[GW (G0W0@HSE06)] scandium yttrium gallium nitride Sc₂Y₂GaN₅ [R-3m], in the Sc₂In₂GaN₅ lattice: calculated band gap = 0.99 eV
[r²SCAN+D3(BJ)] FeCl₂F₆ [R-3], under an applied pressure of 4.5 GPa: calculated band gap = 0.00 eV
[hybrid DFT (HSE06)] cobalt nickel oxide CoNi₅O₈ [F-43m], +2% biaxial strain parallel to (111), zero out-of-plane strain (remark: doubtful): calculated band gap = 0.00 eV
[hybrid DFT (HSE06)] Ni-Au-In compound Ni₂AuIn [Fm-3m]: calculated band gap = 0.00 eV
[hybrid DFT (HSE06)] tetragonal InTe [I4/mcm], +2.4% uniaxial strain along [001]: calculated band gap = 0.29 eV; vs experimental value: unstrained InTe (tetragonal TlSe-type, I4/mcm): band gap 0.4 eV (77 K, scanning tunnelling spectroscopy)
[hybrid DFT (HSE06)] cadmium selenide CdSe [Fm-3m], shear strain of +1.8% between the [110] and [001] directions (remark: doubtful): calculated band gap = 0.35 eV; vs experimental value: unstrained CdSe (hexagonal (α)): band gap 1.7 eV (direct)
[WC] monoclinic Ba₂BiTaO₆, (010) in-plane biaxial strain of -1.5%: calculated band gap = 2.46 eV; vs experimental value: Ba2BiTaO6 (R-3): band gap 3.2 eV (film, 40 nm, optical absorption)
[hybrid DFT (HSE06)] gallium vanadium oxide GaVO₄ [C2/m], in the GaNbO₄ lattice: calculated band gap = 3.49 eV